First-principles data

- CrVTiB2 [P42/mnm, No. 136]: r²SCAN theoretical density 5.75 g/cc, energy relative to competing phases 39 meV atom⁻¹, energy of cohesion 5.73 eV/atom, density of states at the Fermi energy 0.31 per eV per atom
- MnCeO3 [Pnma, No. 62]: PBE theoretical density 6.59 g/cc, energy relative to competing phases 60 meV atom⁻¹, energy of cohesion 6.09 eV/atom, density of states at the Fermi energy 0.95 per eV per atom
- calcite-type CoCO3: r²SCAN average volume per atom 9.2 Å³/atom [experiment: volume = 9.37 Å³/atom (diffraction)]
- FeKBr3 [Pnma, No. 62]: r2SCAN+U+rVV10 average volume per atom 27.2 Å³/atom
- α-PtO2 [P-3m1, No. 164], compare: structure: RPBE against the same structure RPBE energy relative to the lower-energy structure reported for its trial -58 meV atom⁻¹
- AgF2 [Pna21, No. 33]: r²SCAN average volume per atom 14.1 Å³/atom [experiment: AgF2 (Pbca): volume = 13.59 Å³/atom (diffraction)]
- Sr8Rh5 [Pm-3m]: r²SCAN magnetic moment per atom 0.00 μB per atom
- IrMn3H [P-4m2, No. 115]: r²SCAN calculated E_gap 0.00 eV
- HfFe2Br10 [P2/c, No. 13]: r2SCAN+rVV10 (remark: the magnetic order is undecided) maximum magnetic moment on an individual atom 3.92 μ_B, volume magnetization μ0M 0.00 T, min(E_non-FM) − EFM -7 meV per magnetic atom
- SrCrTeO6 [C2]: r2SCAN+U heat of formation -2.09 eV/atom
- MnTa [P4/nmm, No. 129]: r²SCAN average volume per atom 15.8 Å³/atom
- Os2Lu [Fd-3m, No. 227]: r²SCAN modulus of elasticity in shear 39.9 GPa, elastic modulus 113 GPa
- Ag6Al2Si2O9 [P-1]: r²SCAN average volume per atom 14.3 Å³/atom
- ScCrN2 [R-3m]: r2SCAN+rVV10 maximum magnetic moment on an individual atom 2.30 μ_B, volume magnetization μ0M 0.00 T, min(E_non-FM) − EFM -142 meV per magnetic atom
- Bi2O3 [Pnma, No. 62]: PBE magnetic moment per atom 0.00 μB per atom
- Pb4IF7 [Cmcm, No. 63]: r²SCAN average volume per atom 19.1 Å³/atom
- CdKP [P4/nmm, No. 129]: r²SCAN theoretical density 3.91 g/cc, energy relative to competing phases -92 meV atom⁻¹, energy of cohesion 2.25 eV/atom
- MgSn2F6 [Pnnm]: r²SCAN theoretical density 4.28 g/cc, energy relative to competing phases 24 meV atom⁻¹, energy of cohesion 4.36 eV/atom
- MgNa6Se4 [P63mc, No. 186]: r²SCAN heat of formation -1.31 eV/atom
- Li2Mn2Hg13O3 [Cm]: r²SCAN heat of formation -0.66 eV/atom
- La3As2O7Br [P42/mnm, No. 136]: DD-r2SCANH with spin-orbit coupling calculated E_gap 5.34 eV
- KMgP [P4/nmm], start: HSE06: GW (G0W0@HSE06) calculated E_gap 3.04 eV
- NiMn12Cl24F2 [P-3]: r2SCAN+U maximum magnetic moment on an individual atom 4.48 μ_B, volume magnetization μ0M 0.77 T, min(E_non-FM) − EFM -10.6 meV per magnetic atom
- ZrMgN2 [R-3m, No. 166]: HSE06 calculated smallest valence-to-conduction band separation at the same k-point 3.18 eV